[r2SCAN] MgHfAs2 in R-3m, (11-20) surface, 11.4 Å film: ionisation energy = 4.43 eV
[HSE06] Cs2K2CdP2 (11-20) surface in R-3m, film 14.4 angstroms in thickness: ionisation energy = 2.90 eV
[r2SCAN+rVV10] W2SnS5Te in Cm, sheet, 2-layer-thick film (remark: doubtful): ionisation energy = 5.96 eV
[r2SCAN] Co2P2O7 (010) surface in P2_1/c, film 4.8 angstroms in thickness (remark: not the ground state): ionisation energy = 6.45 eV
[LDA] LiGeBiTe3 (11-20) surface in P3m1, film 4.3 angstroms in thickness: ionisation energy = 4.82 eV
[vdW-DF-cx] RbSb (001) surface in P2_12_12_1, film 12.7 angstroms in thickness: ionisation energy = 1.78 eV
[rev-vdW-DF2] Nb2Mo3Se10 in Cm, sheet, 1L: ionisation energy = 5.54 eV
[HSE06] AgOF (010) surface in C2/m, film 7.2 angstroms in thickness: ionisation energy = 6.02 eV
[TASK] β-SrHN (010) surface, film 9.7 angstroms in thickness: ionisation energy = 2.24 eV
[HSE06] K2HOBr (100) surface in P2_1/m, film 6.3 angstroms in thickness: ionisation energy = 5.54 eV
[HISS] VSe2, iodine atom occupying a selenium lattice site in a sheet, I doping level: 4.17% (remark: doubtful): ionisation energy = 6.33 eV
[HLE16] InAlAsSb (11-20) surface in P3m1, film 6.5 angstroms in thickness: ionisation energy = 6.12 eV
[HISS+SOC] LaAs2 (001) surface in P2_1/c, film 15.2 angstroms in thickness: ionisation energy = 3.92 eV
[rVV10] La2GeI2 in R-3m, sheet, 1L: ionisation energy = 4.96 eV
[r2SCAN] BeZn2Te3 in P3m1, (11-20) surface, 6.3 Å film: ionisation energy = 5.56 eV
[HSE06] SnI2 in C2/m, sheet, 2-layer-thick film: ionisation energy = 6.24 eV [measured: SnI2 (C2/m): ionisation energy = 5.64 eV (film, UPS)]
[HSE06@PBE] alpha-quartz SiO2 in P3221, (0001) surface, 7.3 Å film: ionisation energy = 9.80 eV [measured: SiO2 (amorphous): ionisation energy = 9.4 eV]
[HSE06] RbMgSb in P4/nmm, (100) surface, 12.1 Å film: ionisation energy = 3.77 eV
[LDA] Tl2SeCl2Br4 (101) surface in I4/m, film 5.8 angstroms in thickness: ionisation energy = 6.74 eV
[HSE06+D3] ZrPt2S2Se4 in Cm, sheet, 2-layer-thick film (remark: doubtful): ionisation energy = 6.09 eV
[PBEsol] Sr2HfTe4 (010) surface in Pbam, film 19.7 angstroms in thickness: ionisation energy = 4.35 eV
[HSE06] MoTe2 in P6_3mc, sheet, 2-layer-thick film: ionisation energy = 5.23 eV [measured: MoTe2 (P63/mmc): ionisation energy = 4.9 eV ((0001) face, photoemission)]
[optPBE-vdW] Ga2AlBAs4 (010) surface in Cm, film 9.6 angstroms in thickness: ionisation energy = 5.17 eV
[optB88-vdW] TeO3 in C2/m, sheet, 1 layer: ionisation energy = 9.43 eV
[HSE06] In2NAs (110) surface in Pmc2_1, film 10.1 angstroms in thickness: ionisation energy = 5.42 eV
[PBEsol] CsK2AsO4 (100) surface in I-42m, film 6.4 angstroms in thickness: ionisation energy = 4.25 eV
[r2SCAN] CaZn2P2 (10-11) surface in P-3m1, film 12.3 angstroms in thickness: ionisation energy = 5.03 eV [measured: CaZn2P2 (P-3m1): ionisation energy = 5 eV (powder, photoelectron yield spectroscopy)]
[vdW-DF] CaRuAsF (100) surface in P4/nmm, film 4.0 angstroms in thickness: ionisation energy = 3.94 eV
[BLYP] ZnAl2Se4 (101) surface in I-42m, film 4.9 angstroms in thickness: ionisation energy = 5.88 eV
[HSE12s] Cs2LiFeCl6 in Fm-3m, (110) surface, 14.1 Å film (remark: not the ground state): ionisation energy = 7.84 eV
[PBEsol] GaAlNAs (100) surface in Pmn2_1, film 6.9 angstroms in thickness: ionisation energy = 5.18 eV
[HSE06] MoZnInF6 in P312, (11-20) surface, 8.2 Å film: ionisation energy = 5.91 eV